DFT results

* Ag2ZnSnTe4 [I-4]: r²SCAN V/N 32.2 A^3/atom
* NaSn4Te5 [Immm]: r2SCAN+rVV10 V/N 31.0 A^3/atom
* tau-MnAl [P4/mmm]: r²SCAN ratio of the second-largest to the largest principal plasma energy 0.61, flat-surface solar absorptance 44 %, visible light transmittance of a film 10 nm thick 28 %, plasmonic quality factor −ε1/ε2 at 300 nm 0.15, R at 300 nm 42 %, reflectance contrast between polarisations at 300 nm 21 points
* Mg₃SeS₂ [P3̄m1], temperature: 300, mass of: Se, mass: 32.1: Boltzmann equation in r2SCAN, with Se's mass set to 32.1 Tr(κph)/3 at room temperature from the phonon Boltzmann equation at the r2SCAN level, with one atomic species assigned a different mass 9.39 W/(m K), largest eigenvalue of κ_lat (r2SCAN, phonon BTE, T = 300 K, one element's mass altered) 9.91 W/(m K), lowest directional κL at room temperature (r2SCAN, phonon BTE, mass of one element altered) 9.14 W/(m K), lattice thermal conductivity anisotropy κ_max/κ_min at room temperature with one element's mass changed (BTE, r2SCAN) 1.08, direction-averaged κL at room temperature without isotope scattering (r2SCAN phonon BTE, modified atomic mass for one element) 9.73 W/(m K), r²SCAN BTE mode-averaged phonon linewidth normalized by frequency at room temperature with mass substitution on one element 1.60 %
* LaMg2Bi2 [P-3m1]: GGA-PBEsol ΔHf -0.53 eV atom⁻¹
* In₃VO₆ [Ia3̄], temperature: 300: Boltzmann equation in r2SCAN+U (remark: without scattering by spins) orientation-averaged phonon thermal conductivity at room temperature from r²SCAN+U Boltzmann transport calculations 1.92 W/(m K), smallest principal value of the r2SCAN+U lattice thermal conductivity tensor at room temperature 1.92 W/(m K), r2SCAN+U Boltzmann-transport phonon thermal conductivity anisotropy factor (highest/lowest direction) at room temperature 1.00
* Gd₃ScO₆ [R3̄], temperature: 300: Boltzmann equation in the hybrid HSE06 average frequency-normalised phonon broadening at room temperature at the HSE06 level 1.8 %, proportion of lattice thermal conductivity due to interband phonon tunnelling at room temperature (Boltzmann transport, HSE06) 4.13 %
* CoMn₂O₄ [I4₁/amd]: r2SCAN+U r2SCAN+U BTE phonon MFP at 50% thermal conductivity accumulation at room temperature 109.2 nm, r2SCAN+U BTE 4ph share of heat-carrying phonon scattering at room temperature 5.1 %
* PaVO₅ [Pbcm]: HSE calculated VBM–CBM gap 3.15 eV
* ScSbTe [Pnma], gap: HSE06, wavelength: 589, thickness: 500: r2SCAN with independent particles and HSE06's gap variation of the optical absorption onset with polarisation 0.11 eV, absorption coefficient at 589 nm 44.52 per μm, photovoltaic efficiency limit for an absorber thickness of 500 nm 1.3 %, electronic contribution to the relative permittivity at the independent-particle level 25.31
* Zn₂SiSe₄ [I4̄2m]: Boltzmann equation in r2SCAN+rVV10 proportion of κL due to wave-like phonon tunnelling at room temperature (Boltzmann equation, r2SCAN) 1.00 %, r2SCAN Boltzmann-transport lattice thermal conductivity anisotropy (highest/lowest direction) at room temperature 1.53, κ_lat along the lowest-conductivity axis (T = 300 K, BTE, r²SCAN) 6.54 W/(m K), mean relative phonon linewidth at room temperature (BTE, r2SCAN) 1.00 %, average κL at room temperature (BTE, r2SCAN) 7.69 W/(m K)
* fergusonite GdNbO₄: HSE06, on the structure from r2SCAN ion-clamped dielectric constant from the HSE06 hybrid functional 4.31
* 2H-CuAlO2 [P63/mmc], temperature: 300, mass of: Al, mass: 69.7: Boltzmann equation in r2SCAN, with Al's mass set to 69.7 off-diagonal share of the phonon thermal conductivity at room temperature from r2SCAN Boltzmann transport with one atomic species assigned a different mass 0.29 %, 4-phonon to total scattering rate ratio τ_4ph⁻¹/τ_tot⁻¹ for heat-carrying modes with one element's mass rescaled (phonon BTE, r2SCAN, 300 K) 7.4 %, mean free path Λ50 at which the normalized cumulative κ_lat reaches 0.5 (r²SCAN BTE, one element's mass modified, T = 300 K) 217.4 nm, a-axis lattice thermal conductivity κ_lat at room temperature with mass substitution on one element (r2SCAN, phonon BTE) 39.56 W/(m K), b-axis lattice thermal conductivity at room temperature (BTE, r2SCAN) with the atomic mass of one element changed 39.56 W/(m K), κph ∥ c (300 K, phonon BTE, DFT-r2SCAN, modified mass for one element) 67.76 W/(m K)
* NdScCl₃ [C2/m]: r2SCAN+rVV10 theoretical density 3.84 g cm⁻³, ΔE vs. competing phases 64 meV per atom
* SmMn6Sn6 [P6/mmm], (11-20) surface: r²SCAN electron work function 3.93 eV
* chalcopyrite BeSnAs2 [I-42d]: Boltzmann equation in r2SCAN proportion of κL due to wave-like phonon tunnelling at room temperature (Boltzmann equation, r2SCAN) 0.39 %, r2SCAN Boltzmann-transport lattice thermal conductivity anisotropy (highest/lowest direction) at room temperature 1.11, κ_lat along the lowest-conductivity axis (T = 300 K, BTE, r²SCAN) 23.97 W/(m K), mean relative phonon linewidth at room temperature (BTE, r2SCAN) 0.28 %, Tr(κL)/3 (r2SCAN, T = 300 K) 25.73 W/(m K)
* SrHo₂PdO₅ [P4/mbm]: r²SCAN ΔHf -2.97 eV atom⁻¹
* AgCd₃InS₅ [P1]: r²SCAN V/N 25.1 A^3/atom
* Ti₆Ir₇Ga₁₆ [Fm3̄m]: r2SCAN, with independent particles imaginary part of the film's refractive index at 365 nm 2.03, index of refraction of the film at 365 nm 2.37
* Zn₃WN₄(010) surface [Pmn2₁]: r2SCAN+rVV10 valence band maximum below the vacuum level 5.62 eV
* HfCoGe [P6̄2m]: r²SCAN calculated VBM–CBM gap 0.00 eV
* InGaS₃ [Cmc2₁]: DD-r2SCANH with spin-orbit coupling calculated VBM–CBM gap 3.26 eV; vs experiment: InGaS3 (P61): band gap = 2.73 eV (imaging spectroscopic ellipsometry)
* La₂GaAlO₆ [R3̄]: r²SCAN ε(0) 27.5
* CaSc2Te4 [C2/m], temperature: 300: r2SCAN+rVV10 largest eigenvalue of κ_lat (r2SCAN, phonon BTE, T = 300 K) 5.10 W/(m K), directionally averaged lattice thermal conductivity κl at room temperature for a monoisotopic composition (Peierls–Boltzmann equation, r2SCAN) 3.80 W/(m K), four-phonon (4ph) share of scattering among the phonons responsible for heat transport at room temperature from the Peierls–Boltzmann equation in r2SCAN 6.2 %, phonon mean free path at 50% cumulative lattice thermal conductivity at room temperature (BTE, r2SCAN) 41.1 nm, κ_lat along the a axis at room temperature from the phonon Boltzmann equation in r2SCAN 2.30 W/(m K), lattice thermal conductivity along the b axis at room temperature (BTE, r2SCAN) 5.10 W/(m K)
* tsumoite (BiTe): r2SCAN+D4 ΔHf -0.23 eV atom⁻¹; vs experiment: formation enthalpy = -34 kJ/mol (298 K, EMF of concentration cells)
* Sr4Mo3O10 [I4/mmm]: r2SCAN+rVV10 largest local moment 0.83 μ_B, net magnetization 0.00 T, spin polarization ratio at the Fermi energy (absolute value) 0.00 %
* Co₂GaAl [P4/mmm]: r²SCAN bulk modulus 184 GPa
* Ba₂SrTeO₆ [C2/m]: r2SCAN with the gap of HSE06, with independent particles imaginary part of the film's refractive index at 193 nm 0.16, index of refraction of the film at 193 nm 2.40
* inverse perovskite Tm₃InN(111) surface: r²SCAN electron work function 4.05 eV
* Fe₃Ni₁₃ [P6̄m2]: r2SCAN+DMFT at 600 K with a fixed double counting, paramagnetic, with an assumed rate for phonons (remark: sensitive to the assumed scattering) thermopower at 600 K from DMFT 31.4 μV K⁻¹
* MgZn4Te5 [I-4m2]: HSE calculated VBM–CBM gap 2.42 eV
* SrGeO₃ [P2₁/c]: HSE calculated VBM–CBM gap 5.12 eV; vs experiment: SrGeO3 (cubic perovskite, Pm-3m): band gap = 2.7 eV